CN3NbW3 (No. 187)
functional: PET-OMAD-S (machine-learned potential)
K0: 355 GPa

AuLi2NaO (No. 123)
functional: PBEsol
Debye temperature derived from elastic moduli: 293.1 K

Al4BiIn2P5 (No. 156)
functional: PET-OMAD-S (machine-learned potential)
VRH shear modulus G: 29.19 GPa
polycrystalline Young's modulus (Hill): 76.57 GPa
elastic modulus C11: 110.7 GPa
elastic modulus C12: 50.66 GPa
elastic modulus C13: 39.77 GPa
elastic modulus C33: 127.3 GPa

Sr3Zn (No. 123)
functional: PBEsol
volume: 39 Å³ per atom

NaLi3Cu4S4 (C2/m)
functional: PBEsol
volume: 15 Å³ per atom

BeCd2Se4Zn (No. 160)
functional: PET-OMAD-S (machine-learned potential)
K0: 57 GPa

Rb3YCl6 (R-3)
functional: PBEsol
elastic modulus C33: 16.68 GPa
elastic modulus C44: 5.25 GPa
Poisson's ratio (Voigt–Reuss–Hill average): 0.340
polycrystalline longitudinal sound velocity: 2.823 km s⁻¹
transverse wave speed cT in a polycrystalline solid: 1.392 km s⁻¹
Debye temperature derived from elastic moduli: 142.7 K

AgF6GaSn (No. 143)
functional: LDA
remark: doubtful
orientationally averaged effective hole mass (harmonic average): 3.944 m₀

Ca2IrPtZn (No. 8)
functional: optPBE-vdW
electronic density of states near the Fermi level (within about 0.4 eV): 0.364 states/eV per atom

AlNSc2V (No. 123)
functional: PBEsol+DMFT
maximum long-time d-shell magnetic moment in the paramagnetic phase: 1.025 μ_B
largest instantaneous d-electron local moment: 2.082 μ_B
ratio of the quasiparticle effective mass to the band mass: 2.080

BGa4P5 (No. 119)
functional: PET-OMat-S+D3(BJ) (machine-learned potential)
K0: 95 GPa

2H-CrS2
functional: rVV10
volume: 17 Å³ per atom

FrO2Pd (No. 63)
functional: r2SCAN
electronic density of states near the Fermi level (within about 0.4 eV): 0.667 states/eV per atom
highest Gamma-point phonon wavenumber of the calculated cell: 611.2 cm-1

Ag2SSe2Sn (No. 36)
functional: PBEsol
K0: 52 GPa

H2ILa (No. 164), +5.4% shear, axes [11-20] and [0001]
functional: HSE06+D3
remark: without LO-TO splitting
highest phonon wavenumber at q = 0 (without LO–TO splitting): 1062 cm-1

Ge2MnSe4 (R-3m)
functional: rVV10
elastic modulus C33: 35.83 GPa
elastic modulus C44: 8.17 GPa
highest spin magnetic moment among all atomic sites: 3.232 μ_B
Poisson's ratio (Voigt–Reuss–Hill average): 0.284

Li2CaSi (F-43m)
functional: PBEsol
remark: doubtful
static dielectric constant κ: 29

ordered W0.5Mo0.5N (No. 156)
functional: vdW-DF-cx
electronic density of states near the Fermi level (within about 0.2 eV): 0.652 states/eV per atom
Fermi velocity averaged over the Fermi surface: 3.702 10⁵ m/s

In3GaAlN5 (R3m)
functional: r2SCAN
volume: 14 Å³ per atom

LaO4Ta (No. 36)
functional: r2SCAN
remark: without LO-TO splitting
highest phonon wavenumber at q = 0 (without LO–TO splitting): 828 cm-1
observed: LaO4Ta (P21/c): highest zone-centre phonon 832 cm⁻¹ (polycrystal, 97.5% dense, infrared reflectivity fit)

TaSb2N3 (P4/mmm)
functional: HSE06
electronic density of states near the Fermi level (within about 0.2 eV): 0.308 states/eV per atom

C2GaNiW4 (No. 187)
functional: LDA
calculated energy gap: 0.0 eV

Rb3Sc3Se2Te4 (No. 12)
functional: PBEsol
K0: 35 GPa

NOSrY (No. 123)
functional: PBEsol
lowest Γ-point phonon frequency excluding acoustic modes (imaginary reported as negative): -182.1 cm-1